Calculations on ordered CuAl₀.₇₅Ga₀.₂₅O₂ [C2/m] with DFT (r2SCAN) yield a computed energy band gap of 2.02 eV. Measurements on CuAl0.75Ga0.25O2 (alloy, R-3m) find a band gap of 3.17 eV (optical absorption).
Calculations on a scandium-for-lanthanum substitution in Rb₂LaOsO₆ [Fm3̄m] (1 in every 4 substituted) with hybrid DFT (HSE06) yield a DOS near EF (about ±0.4 eV) of 0.406 states/eV per atom.
With rMS-RPBEl, we obtain for Ba3Ga5 [P63/mmc] a DOS near EF (about ±0.4 eV) of 0.438 states/eV per atom.
With DFT (r2SCAN), we obtain for Co₃CuAl₂ [P3m1] a net magnetic moment μ of 0.79 μ_B/atom.
Calculations on Co₄CuGa₅ [P4/mmm] with r2SCAN+rVV10 (remark: doubtful: it includes the strain energy of another functional's geometry) yield a formation energy from the elements of -0.17 eV/atom.
With DFT-PBEsol, we obtain for a nickel-for-magnesium substitution in ilmenite-type magnesium metagermanate (1 in every 8 substituted) a total magnetic moment per cell of 1.999 μ_B, a largest local spin magnetic moment μ_spin of 1.547 μ_B and an optical transition energy (median) of 10.15 eV.
Calculations on a neutral Zn vacancy (4-fold site) in La2Cu4Zn3Ga [P-4m2] (30-atom cell) with DFT (r2SCAN) yield a DOS near EF (about ±0.4 eV) of 0.624 states/eV per atom.
Calculations on CuHgSI [Pna21] with DFT (r2SCAN) yield a volume per atom of 26.5 Å3/atom. Measurements on it find a volume of 26.11 Å³/atom (diffraction).
Calculations on a mercury-for-silver substitution in tetragonal silver gallium disulfide (1 in every 8 substituted) with DFT-PBEsol yield a computed widest DOS gap near the Fermi level EF of 0.676 eV and a computed E_LUMO − E_HOMO of 0.000 eV. In the lab, undoped AgGaS2 (I-42d) shows a band gap of 2.7 eV.
Calculations on a neutral oxygen vacancy defect in LaIr₂O₆ [P3̄1m] (supercell of 27 atoms) with DFT-PBEsol yield a DOS near EF (about ±0.4 eV) of 0.729 states/eV per atom, a spin polarisation in the vicinity of the Fermi level of -6.19 %, a total magnetic moment per cell of 4.33 μ_B and a largest local spin magnetic moment μ_spin of 0.444 μ_B.
Calculations on a scandium-for-iron substitution (12-fold site) in epsilon-Fe₅Al₈ (1 in every 10 substituted) with SCAN yield a DOS near EF (about ±0.4 eV) of 0.450 states/eV per atom, a spin polarisation in the vicinity of the Fermi level of -22.88 %, a total magnetic moment per cell of 17.13 μ_B and a largest local spin magnetic moment μ_spin of 2.491 μ_B.
Calculations on a neutral potassium interstitial in K₅PdO₂Br [P4/mmm] (supercell of 36 atoms) with DFT (r2SCAN) yield a maximum change in position of a host atom of 0.285 Å.
With DFT-PBEsol, we obtain for a silicon-for-gallium substitution (site 2 of 3) in La₂CuGa₄Al₃ [C222] (1 in every 12 substituted) a ΔE_sub of 0.45 eV.
With hybrid DFT (HSE06), we obtain for a neutral selenium antisite on the gallium site in YGaSe₂ [R3̄m] (supercell of 28 atoms) a computed widest DOS gap near the Fermi level EF of 0.646 eV, a computed E_LUMO − E_HOMO of 0.163 eV, a total magnetic moment per cell of 3 μ_B and a largest local spin magnetic moment μ_spin of 1.327 μ_B.
With DFT (r2SCAN), we obtain for ZnMoF₆ (112̄0) [R3̄] (5.2 Å thick layer) a largest local spin magnetic moment μ_spin of 1.163 μ_B.
Calculations on ZrPd2Si2 [Cmc21] with DFT (r2SCAN) yield a DOS near EF (about ±0.4 eV) of 0.381 states/eV per atom.
With optB88-vdW, we obtain for a germanium-for-vanadium substitution in B2 VRu [Pm3̄m] (25% Ge doping) (remark: doubtful: the cells may be in different spin or electronic states, so their differences needn't come from the stated change) a DOS near EF (about ±0.4 eV) of 1.201 states/eV per atom.
With SevenNet-l3i5 (machine-learned potential), we obtain for Cd substituting for Na (site 2 of 2) in Na2LiScCl6 [R3] (1 in 6) a ΔE_sub of 2.44 eV.
Calculations on a neutral Zn vacancy (site 1 of 3) in ZrRh3Zn2 [P-3m1] (36-atom cell) with DFT-PBEsol yield a DOS near EF (about ±0.4 eV) of 0.421 states/eV per atom.
With DFT (LDA), we obtain for Ag₂CuInS₄ (100) [I4̄] (14.0 Å thick layer) a work function φ of 5.45 eV.
With DFT-PBEsol, we obtain for the (001) surface of ZrCo4Ge6 [I-42m] (12.8 Å film) an E_surf of 1.41 J/m².
Calculations on CaRhBi (100) [Pnma] (14.6 Å thick layer) with r2SCAN+SOC yield a work function φ of 4.02 eV.
Calculations on AlSCl [P3m1] with HSE06+BSE yield a binding energy Eb of the lowest-energy direct exciton of 0.710 eV and a 589 nm refractive index with excitonic contributions included of 2.082.
Calculations on a neutral Y-on-Lu antisite in YLuO3 [R3c] (30-atom cell, from the pure elements) with r2SCAN+rVV10 yield a formation energy of 0.03 eV.